1. intermetallic AuAg2Bi2 (Cmce), -1.2% biaxial strain in the (100) plane: PET-OMAD-S (machine-learned potential) energy relative to the unstrained cell 2.587 meV/atom, mean in-plane stress, positive in tension -1.632 GPa
2. Li2Si2O5 (lithium disilicate) (Ccc2): GGA-PBEsol lattice constant a 5.833 Å, lattice constant b 14.69 Å, lattice constant c 4.793 Å, density 2.427 g/cm³, mean distance to the nearest neighbour 1.687 Å, shortest distance from Si to its first shell of neighbours 1.591 Å; vs experiment: a = 5.8, b = 14.66, c = 4.806 Å (Weissenberg and precession X-ray photographs, on the paper's own axes), density = 2.454 g/cm³ (orthorhombic)
3. tantalum niobium molybdenum silicide (TaNbMoSi6) (P2): PET-OMat-S (machine-learned potential) (remark: without LO-TO splitting) top optical phonon 412 cm-1
4. PbTiO3 (lead titanate) (Amm2), -1% biaxial strain in the (001) plane: DFT-LDA calculated band gap 2.2 eV